{"formula": "3R-S2W", "sg": "R3m", "xc": "optB86b-vdW", "remark": "without LO-TO splitting", "highest-frequency Γ mode without LO–TO splitting [1/cm]": 428, "measured": "S2W (P63/mmc): highest zone-centre phonon 438.3 cm⁻¹ (powder, 300 K, infrared reflectance)"}
{"formula": "AlAu2La", "sg": "R-3m", "xc": "r2SCAN meta-GGA", "remark": "without LO-TO splitting", "highest-frequency Γ mode without LO–TO splitting [1/cm]": 265}
{"formula": "CdZnSe2", "sg": "Cm", "xc": "GGA-PBEsol", "remark": "without LO-TO splitting", "highest-frequency Γ mode without LO–TO splitting [1/cm]": 215}
{"formula": "F6HgSn", "sg": "R-3", "xc": "r2SCAN meta-GGA", "remark": "without LO-TO splitting", "highest-frequency Γ mode without LO–TO splitting [1/cm]": 589}